Within r2SCAN, IrSn2 (Fm-3m, No. 225) is found to have a stiffness matrix element C44 of 34.19 GPa, a Poisson's ratio νH in the Hill approximation of 0.370, a polycrystalline P-wave velocity of 4.013 km/s, a polycrystalline transverse sound velocity of 1.823 km/s and a ΘD (elastic) of 220.1 K.
WAs (P6_3mc, No. 186) was studied in PBE (remark: doubtful), where its mean carrier speed at the Fermi energy equals 3.367 10⁵ m/s.
orthorhombic MgGeN2 (Pna2_1, No. 33) ((100) plane strained biaxially by +2%) was studied in LDA, where its longest N bond length in the first coordination shell equals 2.116 Å and its strain component in the direction normal to (100) equals -1.461 %.
SrLaAlO4 (I4mm, No. 107) was studied in GW (G₀W₀@PBE), where its theoretical Eg (direct) equals 5.298 eV.
Al2NP (R3m, No. 160) (+2% strain along [1-100], no Poisson relaxation) was studied in PET-MAD-S 1.6 (machine-learned potential), where its strain energy equals 3.745 meV/atom and its uniaxial stress (+ tensile, − compressive) equals 3.908 GPa.
Within PBEsol, CuPt-ordered InAs0.5Sb0.5 (remark: without LO-TO splitting) is found to have a highest optical phonon frequency at Γ of 203 1/cm.
Within LDA, ordered In0.75Ga0.25Se (I-42m, No. 121) (+1% biaxial strain parallel to (001), zero out-of-plane strain) (remark: without LO-TO splitting) is found to have a highest optical phonon frequency at Γ of 253 1/cm.
Within PBEsol, CdSnZn2O4 (Imm2, No. 44) is found to have a volume per atom of 15.9 Å^3/atom.
NbReS4 (P-6m2, No. 187) was studied in PBE+D3(BJ), where its calculated density equals 6.382 g/cm3, its average distance from each atom to its closest neighbor equals 2.424 Å, its lattice parameter a equals 3.251 Å, its unit-cell parameter c equals 11.58 Å and its average distance from the Nb site to its 6 nearest neighbors equals 2.453 Å.
Within optB88-vdW, HfO2 (Pbcn) is found to have an electron band mass of 1.03 m₀.
ZnLiAl (P4mm, No. 99) was studied in PET-MAD-S 1.6 (machine-learned potential), where its volume per atom equals 16.6 Å^3/atom.
Within PBE, ordered CoNiGe0.5Si1.5 (Pm, No. 6) (+2% strain along [001], no Poisson relaxation) is found to have a DOS near EF (about ±0.2 eV) of 0.355 states/eV per atom.
A sheet of In3GaTe2Se2 (+1% uniaxial strain in its plane, at right angles to a shortest lattice vector) was studied in PET-OMAD-S (machine-learned potential), where its strain energy equals 0.466 meV/atom and its uniaxial stress (tension positive) equals 0.413 N/m.
anhydrite III (CaSO4) (P6_222, No. 180) was studied in MACE-MPA-0 (machine-learned potential), where its volume per atom equals 15.3 Å^3/atom. In experiments on it, the volume is 14.73 Å³/atom (diffraction).
Ru4AsP (P4mm) was studied in PET-OMat-S (machine-learned potential) (remark: without LO-TO splitting), where its highest optical phonon frequency at Γ equals 444 1/cm.
Li2PbO2 (C2/c) was studied in PBE, where its calculated density equals 5.578 g/cm3, its average distance from each atom to its closest neighbor equals 1.910 Å, its lattice parameter a equals 7.573 Å, its lattice parameter b equals 8.861 Å, its unit-cell parameter c equals 5.854 Å and its conventional unit cell angle β equals 129.9 deg.
ordered SrHf0.5Zr0.5O3 (I4/m, No. 87) ((001) plane strained biaxially by +0.8%) was studied in LDA, where its volume per atom equals 13.4 Å^3/atom.
Within PBEsol, TiTa (Cmmm) is found to have a calculated density of 11.15 g/cm3, an average distance from each atom to its closest neighbor of 2.807 Å, a lattice parameter a of 3.229 Å, a lattice parameter b of 4.593 Å, a unit-cell parameter c of 4.593 Å and an average distance from the Ti site to its 8 nearest neighbors of 2.807 Å.
LaLuO3 (P3m1, No. 156) was studied in PBE (remark: without LO-TO splitting), where its highest optical phonon frequency at Γ equals 512 1/cm.
Within PBE, AuSb4 (Ccce, No. 68) is found to have a calculated density of 8.254 g/cm3, an average distance from each atom to its closest neighbor of 2.842 Å, a lattice parameter a of 6.429 Å, a lattice parameter b of 12.95 Å, a unit-cell parameter c of 6.614 Å and an average distance from the Sb site to its 4 nearest neighbors of 3.035 Å.
Within vdW-DF2, Ag3Sb (P-6m2, No. 187) ((0001) plane strained biaxially by -1%) is found to have a volume per atom of 23.4 Å^3/atom. Experimentally, unstrained Ag3Sb (Pmm2) has a volume of 18.93 Å³/atom (diffraction).
Within RPBE, monoclinic BaBiO3 (C2/m) (+4.5% shear strain between [010] and [001]) is found to have a strain energy of 4.733 meV/atom and a τ_shear of 1.936 GPa.
In5GaSbBi5 (Pmm2, No. 25) (+1% [010] uniaxial strain) was studied in PBE+D3(BJ), where its volume per atom equals 28.6 Å^3/atom.
Within PBE, La6ZnSnC2 (P4/mmm, No. 123) is found to have a volume per atom of 28.5 Å^3/atom.